Calculated properties

formula  space group  case  functional  remark  volume [Å³ per atom]  experiment
ZrCu4Mg  F-43m  -  HSE12  -  14.7  -
Ba2PbZr3O9  C2  +2.4% isotropic strain within the (100) plane  PET-OMat-S+D3(BJ) (machine-learned potential)  -  15.3  -
SnMg5Se4Te2  P3m1  -  r²SCAN  -  30.3  -
Y2Cr2C3  C2/m  -2% isotropic strain within the (001) plane  PET-OMat-S (machine-learned potential)  -  13.1  -
FeAl5  P-62m  FM state  r²SCAN  doubtful  14.1  -
SrPtH4  Immm  -  LDA  -  11.4  -
BaCaTaNbO6  F-43m  ε_[001] = +3%, uniaxial  MACE-MPA-0 (machine-learned potential)  -  13.9  -
C14H12O8S4  P-1  +2% isotropic strain within the (001) plane  HSE06+D3  -  11.8  unstrained C14H12O8S4 (P-1): volume 11.43 Å³/atom (100 K, diffraction)
CoPd3  R-3m  under an applied pressure of 5 GPa  LDA  -  13.0  -
Cu2InGaS4  I-42m  at 6 GPa  r²SCAN  -  18.6  -
Al3In3Sb4As2  P3m1  -  PET-OMat-S (machine-learned potential)  -  31.0  -
Zn2Ge2PAs3  Fmm2  -  GGA-PBEsol  -  21.7  -
CuAgAl2S3Te  Cm  -  r²SCAN  -  21.6  -
La2NiVO6  R-3  -  r²SCAN  -  11.8  -
Mn2W3Sn  Cmmm  -  GGA-PBEsol  -  14.7  -
HfW2Se8  P-3m1  -  LDA  -  27.0  -
AlAs  -  -  AM05  -  23.0  volume 22.67 Å³/atom (diffraction)
SnPd2Te3Se3  P3m1  -  GGA-PBEsol  doubtful: it relaxed to a cell whose proportions differ from the given one's by over 8%  23.1  -
ScSiSe3  R-3  +3% isotropic strain within the (0001) plane  rev-vdW-DF2  -  25.3  -
CsCrSO6  P312  -  PET-OMat-S (machine-learned potential)  -  15.1  -
Fr3KBr4  Cmmm  -  HSE06  -  48.8  -
HgCu5  P-62m  -  BLYP  -  13.9  -
V6MnCo  Cmmm  Cmmm order  MACE-MPA-0 (machine-learned potential)  -  12.6  -
NbIr2  P6/mmm  -  LDA  -  15.0  -
In5PAs4  Imm2  +2.25% isotropic strain within the (100) plane  r²SCAN  -  28.8  -
Sr2CaIrS6  P21/c  -  PET-OMat-S (machine-learned potential)  -  23.0  -
MnCo4Te6  R-3  -  HSE06  not the ground state; doubtful  21.2  -
NbWZr2S8  P3m1  -  r2SCAN+D3(BJ)  -  20.5  -
Ir3B2  Imma  -0.5% uniaxial strain along [001]  r²SCAN  -  11.8  -
Cr4Al  I4/m  -  GGA-PBEsol  -  11.7  -
Pt5Ru  Cmmm  -  GGA-PBEsol  -  14.7  -
In4GeTe3  I4/mmm  -  GGA-PBEsol  -  27.6  -